Task: estimate the PW91 result for a CrAu4(110) slab (space group I4/m, tetragonal) (9.2 Å thick layer).
Answer: work function 5.1 eV

Task: estimate the PBE result for a two-dimensional structure of TaRhTe2S2.
Answer: work function 4.7 eV

Q: What does LDA give for a (001)-cut slab of Sr2CuO4 (≈12-Å-thick layer, indices in the ordered crystal's lattice basis)?
A: The work function is 4.1 eV.

Q: What does RPBE+D3 give for a LiAlSi(001) slab (space group P4/nmm, tetragonal) (19.9 Å thick layer)?
A: The work function is 2.9 eV.

Q: What does rev-vdW-DF2 give for a (110)-cut slab of ordered Ta0.5Nb0.5Tc (≈9 Å thick, Ta → Ti substitution at the outermost Ta sites)?
A: The work function is 4.7 eV.

In the lab, the (110) surface of Ta (Im-3m) shows a work function of 4.8 eV (single crystal, (110) face, linear temperature fit extrapolated to 0 K, thermionic emission).
Task: estimate the PBE result for a body-centered cubic tantalum metal(110) slab (9.3 Å thick layer).
Answer: work function 4.8 eV

Q: What does PW91 give for the (010) surface plane of copper dialuminide (CuAl2) (space group Cmmm, orthorhombic) (11.6 Å thick layer)?
A: The work function is 4.5 eV.

Task: estimate the r2SCAN result for a FeB-type titanium monosilicide(100) slab (space group Pnma, orthorhombic) (12.9 Å thick layer).
Answer: work function 2.9 eV

Q: What does PBEsol give for an AgCoAl(100) slab (space group I4mm, tetragonal) (8.7 Å thick layer)?
A: The work function is 4.2 eV.

Q: What does PBEsol give for a FeB-type manganese monoboride(001) slab (6.1 Å thick layer)?
A: The work function is 4.9 eV.

Experimentally, PdSe2 (puckered pentagonal layered, Pbca) has a work function of 4.88 eV (film, 20 layers, Kelvin probe force microscopy).
Q: What does rev-vdW-DF2 give for the (001) surface of PdSe2 (space group Pa-3) (12.5 Å film)?
A: The work function is 5.1 eV.

Task: estimate the WC result for the (001) surface of alpha-ZrSi (space group Pnma) (5.3 Å film).
Answer: work function 4.0 eV

Q: What does r2SCAN give for a NbW(010) slab (space group Cmmm, orthorhombic) (9.0 Å thick layer)?
A: The work function is 4.7 eV.

Task: estimate the revPBE result for a CoNi2Si6(10-10) slab (space group P-3m1, trigonal) (6.6 Å thick layer).
Answer: work function 4.6 eV

In experiments on NbN (phase not stated), the work function is 3.92 eV.
Q: What does LDA give for a WC-type niobium mononitride(11-20) slab (8.7 Å thick layer)?
A: The work function is 4.3 eV.

Q: What does PBEsol give for a PdSeS(100) slab (space group Pca21, orthorhombic) (11.4 Å thick layer)?
A: The work function is 5.1 eV.